First-principles data

crystal; symmetry; functional; remark; bulk over shear modulus; longitudinal sound speed [km/s]; transverse sound speed [km/s]; mean sound speed [km/s]; Debye temperature [K]; minimum lattice thermal conductivity [W/(m K)]; experiment
AgAuAl2O4; P-6m2; DFT-r2SCAN; -; 2.70; 5.89; 2.94; 3.29; 440; 1.3; -
tetragonal MgMnPdPt; I-4m2, no. 119; DFT-r2SCAN; metallic, and in good metals electrons carry most of the heat; 2.46; 4.52; 2.32; 2.60; 312; 0.83; -
tetragonal La6YAl; P4/mmm, no. 123; DFT-r2SCAN; metallic, and in good metals electrons carry most of the heat; 1.74; 3.09; 1.76; 1.96; 181; 0.35; -
tetragonal CuInSe2 (copper indium selenide); I-42m, no. 121; r2SCAN+rVV10; -; 2.44; 2.78; 1.43; 1.60; 162; 0.36; "CuInSe2 (I-42d): mean speed of sound = 2.338 km/s; CuInSe2 (chalcopyrite, I-42d): Debye temperature = 218 K; CuInSe2 (diamond-like, I-42d): longitudinal speed of sound = 3.77 km/s (literature experiment), transverse speed of sound = 2.1 km/s (literature experiment)"